DFT results

AlBP₂ [P4̄m2, #115], 5 GPa; PBE+D3(BJ); electron effective mass m*: 0.44 m_e
CdHgS2 [P-4m2]; PET-OMAD-S (machine-learned potential); modulus of rigidity (Hill average): 15.69 GPa; aggregate Young's modulus Y (VRH): 43.27 GPa; elastic stiffness coefficient c11: 86.35 GPa; elastic stiffness coefficient c12: 38.45 GPa; elastic stiffness coefficient c13: 53.80 GPa; elastic stiffness coefficient c33: 69.19 GPa
fluorite-type PtAl2 [Fm-3m], at 1.5 GPa; PBEsol+SOC; density of states N(E) averaged over approximately EF ± 0.2 eV: 0.387 states/eV per atom; mean Fermi speed: 9.565 10⁵ m/s
ordered Mg₀.₅Zn₀.₅Se [P3m1, #156]; rSCAN; mh* (harmonic average over directions): 0.406 m_e
CuAu-ordered Ga₀.₅Al₀.₅As [P4̄m2, #115], [001] axis strained uniaxially by -0.8%; DFT (PBEsol); average volume per atom: 22.7 Å³ per atom
TiRhCoAl [P4mm, #99]; DFT (PBEsol); lowest zone-centre optic mode frequency (negative when imaginary): 163.0 cm⁻¹
α-lithium oxide; DFT (PBEsol) (remark: doubtful); lattice thermal conductivity at 300 K, averaged over x, y and z: 21.27 W m-1 K-1; isotopically pure lattice thermal conductivity κ_pure at 300 K, averaged over x, y and z: 21.99 W m-1 K-1
ZB indium phosphide, [111] axis strained uniaxially by -2.4%; GFN1-xTB (tight binding); average volume per atom: 26.4 Å³ per atom [experiment: unstrained InP (F-43m): volume = 25.27 Å³/atom (diffraction)]
TiWMoNi [F4̄3m, #216]; DFT (PBE); density of states N(E) averaged over approximately EF ± 0.2 eV: 1.283 states/eV per atom; mean Fermi speed: 2.583 10⁵ m/s
zinc-blende BP [F-43m], -3% uniaxial strain along [111], other dimensions held; TPSS; theoretical Eg^dir: 3.395 eV [experiment: BP (F-43m): smallest direct gap = 4.25 eV (film, photo- and electroreflectance)]
rock-salt titanium nitride, [111] axis strained uniaxially by -1%; r2SCAN meta-GGA; resistivity–mean free path product in the basal plane: 6.015 10⁻¹⁶ Ω m²; ρ0 × λ (∥ c): 5.891 10⁻¹⁶ Ω m²; E(ε) − E(0): 1.294 meV per atom; uniaxial normal stress (compression negative): -4.516 GPa
antifluorite rubidium sulfide [Fm3̄m, #225], 4 GPa; DFT (PBEsol) (remark: without LO-TO splitting); highest optical phonon frequency at Γ: 196 cm⁻¹
MoCu [P4/nmm, #129]; PET-OMAD-S (machine-learned potential); average volume per atom: 13.6 Å³ per atom
Li₃Sb (lithium antimonide) [Fm3̄m, #225], [111] axis strained uniaxially by +0.5%; r2SCAN meta-GGA; E(ε) − E(0): 0.073 meV per atom; uniaxial normal stress (compression negative): 0.564 GPa
α-nickel(II) sulfide; DFT (PBE); average volume per atom: 13.5 Å³ per atom [experiment: volume = 13.71 Å³/atom (300 K, diffraction)]
TiCd [P4/nmm, #129], +3% biaxial strain parallel to (001), zero out-of-plane strain; DFT (PBEsol); mean NN distance: 2.894 Å; smallest first-neighbour distance of cadmium: 2.950 Å; longest Cd–X distance (X = first-shell neighbor): 3.160 Å
hcp Re [P63/mmc], at 2 GPa; PET-OMAD-S (machine-learned potential); bulk modulus B: 336 GPa [experiment: Re (P63/mmc) at ambient pressure: bulk modulus = 372 GPa (300 K)]
rock-salt indium monotelluride, -3% biaxial strain parallel to (111), zero out-of-plane strain; DFT (PBEsol); theoretical bandgap energy: 0.00 eV [experiment: unstrained InTe (tetragonal TlSe-type, I4/mcm): band gap = 0.4 eV (77 K, scanning tunnelling spectroscopy)]
B2 RuAl [Pm-3m], -1.6% uniaxial strain along [110]; DFT (PBEsol); density of states N(E) averaged over approximately EF ± 0.2 eV: 0.762 states/eV per atom; mean Fermi speed: 5.731 10⁵ m/s; Drude plasma energy ħω_p averaged over directions: 7.964 eV; ρ × λ (directional average): 5.450 10⁻¹⁶ Ω m²; E(ε) − E(0): 3.363 meV per atom; uniaxial normal stress (compression negative): -5.131 GPa
zinc-blende ZnS [F-43m], -0.8% biaxial strain in the (001) plane; revPBE+D3(BJ); mh* (harmonic average over directions): 0.377 m_e [experiment: unstrained ZnS (zincblende, F-43m): hole mass = 0.59 m_e (300 K)]
TaSiC₂ [P3m1, #156]; DFT (PBEsol); formation energy: 0.01 eV per atom
H-phase Ti₂CAl; DFT (PBEsol); ρ_calc: 4.104 g/cm³; mean NN distance: 2.285 Å; cell length a: 3.038 Å; lattice parameter c: 13.64 Å; mean bond length between the Al site and its 6 nearest neighbours: 2.872 Å [experiment: density = 4.11 g/cm³, a = 3.04, c = 13.6 Å (MAX phase)]
half-Heusler LiMgP [F-43m]; WC; lowest zone-centre optic mode frequency (negative when imaginary): 302.9 cm⁻¹
rock-salt NaBr [Fm-3m], -1.5% biaxial strain in the (110) plane, other dimensions held; SCAN; mh* (harmonic average over directions): 1.093 m_e; E(ε) − E(0): 2.293 meV per atom; average in-plane stress (tensile positive): -0.909 GPa